DFT results

Ag [Im-3m] | PET-OMat-S (machine-learned potential) | elastic modulus C11: 84.11 GPa | elastic modulus C12: 90.79 GPa | elastic modulus C44: 50.91 GPa
intermetallic LiCaGa2 [F-43m] | PET-MAD-S 1.6 (machine-learned potential) | elastic modulus C11: 64.84 GPa | elastic modulus C12: 39.49 GPa | elastic modulus C44: -5.74 GPa
Ti [Im-3m] | r2SCAN meta-GGA (remark: doubtful: the cell is unstable against strain in DFT) | elastic modulus C11: 86.71 GPa | elastic modulus C12: 123.2 GPa | elastic modulus C44: 43.12 GPa
CuPdNiSn [F-43m] | PET-OMat-S (machine-learned potential) | elastic modulus C11: 132.5 GPa | elastic modulus C12: 147.6 GPa | elastic modulus C44: 61.30 GPa
vanadium nitride (VN) [Fm-3m], at a pressure of 9 GPa | GGA-PBEsol (remark: doubtful) | elastic modulus C11: 782.8 GPa [experimental value: VN (Fm-3m): C11 533 GPa (film, line-focus acoustic microscopy)]
vanadium molybdenum selenide (VMoSe5) [I4mm] | PET-MAD-S 1.6 (machine-learned potential) | elastic modulus C11: 77.23 GPa | elastic modulus C12: 81.08 GPa | elastic modulus C13: 26.58 GPa | elastic modulus C33: 57.90 GPa | elastic modulus C44: 10.17 GPa
Pt [Fm-3m] | GFN1-xTB (tight binding) | elastic modulus C11: 196.5 GPa | elastic modulus C12: 191.9 GPa | elastic modulus C44: -23.34 GPa [experimental value: C11 347 GPa (cubic, single crystal, 298 K), C12 250.7 GPa (single crystal, 300 K), C44 76.5 GPa (fcc)]
cesium tin arsenide (CsSn4As3) [P4/mmm] | PET-MAD-S 1.6 (machine-learned potential) (remark: doubtful: it relaxed to a cell whose proportions differ from the given one's by over 8%) | elastic modulus C11: 29.43 GPa | elastic modulus C12: 34.05 GPa | elastic modulus C13: 16.78 GPa | elastic modulus C33: 34.70 GPa | elastic modulus C44: 4.88 GPa